Computed values

| compound | symmetry | functional | bulk modulus [GPa] | expt. |
|---|---|---|---|---|
| YPdGe | Imm2, No. 44 | DFT-r2SCAN | 108 | - |
| Cs2NiO3 | Cmce, No. 64 | DFT-r2SCAN | 31 | - |
| WMo2N6 | Cmcm, No. 63 | DFT-r2SCAN | 358 | - |
| Mg2Ta3Be12C10 | P4/mmm, No. 123 | DFT-PBEsol | 197 | - |
| Pb2Cu2O7 | Fd-3m, No. 227 | r2SCAN+U | 175 | - |
| Mn2SiO5 | P-1, No. 2 | r2SCAN+U | 134 | - |
| MgAl2GeO6 | P21/c | DFT-r2SCAN | 166 | - |
| yttrium borate (YBO3) | Pm-3m, No. 221 | DFT-r2SCAN | 264 | YBO3 (monoclinic pseudo-vaterite, C2/c): bulk modulus = 164 GPa (high-pressure powder XRD) |
| Li6MgI8 | Fm-3m | DFT-r2SCAN | 19 | - |
| MgFe4V2O12 | Cm, No. 8 | r2SCAN+U | 116 | - |
| Fe5Co6Si4 | P-4m2, No. 115 | DFT-r2SCAN | 224 | - |
| LaMgCo2 | Pmma, No. 51 | DFT-PBEsol | 67 | - |
| LiCuBeSiO4 | I-4, No. 82 | r2SCAN+rVV10 | 141 | - |
| V4CoGa3 | P-4m2, No. 115 | DFT-r2SCAN | 125 | - |
| LiCo5Mn6Si12N24 | P1 | DFT-r2SCAN | 196 | - |
| bismuth ferrite (BiFeO3) | Cc, No. 9 | DFT-r2SCAN | 73 | BiFeO3 (R3c): bulk modulus = 100 GPa (powder, synchrotron XRD in a diamond anvil cell at room temperature) |
| Cs13Fe17O32 | I-4, No. 82 | r2SCAN+U | 66 | - |
| tin dioxide (SnO2) | I4/m, No. 87 | DFT-r2SCAN | 110 | SnO2 (rutile, P42/mnm): bulk modulus = 218 GPa (K' fixed at 7) |
| CaLaMnC2 | Pnma | DFT-r2SCAN | 76 | - |
| LaCF | C2/m | r2SCAN+rVV10 | 96 | - |
| MnTiIrO6 | P4_2nm, No. 102 | r2SCAN+U | 243 | - |
| Ti4SiAs3 | P-6m2, No. 187 | DFT-r2SCAN | 126 | - |
| K4Fe3GaO8 | P2_1/c, No. 14 | r2SCAN+U | 59 | - |
| FePd2Se2 | Ibam, No. 72 | DFT-r2SCAN | 94 | - |